crystal  space group  method  remark  magnetic moment [Bohr magnetons per atom]  expt.
CrSiTe3  R-3, No. 148  r²SCAN+rVV10  -  0.60  saturation moment per atom 0.56 μB (single crystal, 2 K, vibrating sample magnetometry)
Ba3Pu2O7  Cmc21, No. 36  r²SCAN+rVV10  -  0.00  -
La3SbN2  Cmcm, No. 63  r²SCAN  -  0.00  -
Ba3Th3Ni2Zn4Si6  C2/m, No. 12  r²SCAN  -  0.00  -
Li4MgSiTe4I2  C222  r²SCAN+rVV10  -  0.00  -
Ni9Zn2Ga7  Cmmm, No. 65  r²SCAN  -  0.00  -
SnPBr  P41, No. 76  GGA-PBEsol  -  0.00  -
Hf2ZrTa2FeOs6Ir3Al5  P1, No. 1  r²SCAN  -  0.00  -
Mg2Pt5Ge  Pbam  r²SCAN  -  0.00  -
K4(PO4)(OH)  P213  r²SCAN  -  0.00  -
Ta2Se3  P21/m, No. 11  r²SCAN  -  0.00  -
Ti3W3Re3Pd  P4/mmm, No. 123  r²SCAN  -  0.00  -
Ca2PCl  Fd-3m, No. 227  HSE  -  0.00  -
SrRh3O6  Cmcm, No. 63  r²SCAN  the magnetic order is undecided  0.00  -
Be3ScN3  R-3  r²SCAN  -  0.00  -
Ti15S28  P-3, No. 147  r²SCAN+rVV10  -  0.00  -
SiSe2  I41/acd  r²SCAN  -  0.00  -
Ba6CdNi2W3O18  P-3m1, No. 164  r²SCAN  -  0.00  -
SrCd2As2  P-3m1, No. 164  r²SCAN  -  0.00  -
Y2Tc3Ir  P63/mmc, No. 194  GGA-PBEsol  -  0.00  -
Bi20Se3  P-3m1, No. 164  r²SCAN+D4  -  0.00  -
KSc15B24  P-62m, No. 189  r²SCAN+rVV10  -  0.00  -
Mn2Ga2Se5  P-3m1  r²SCAN+rVV10  -  0.00  -
Sn7Nb12O44  P-1, No. 2  r²SCAN  -  0.00  -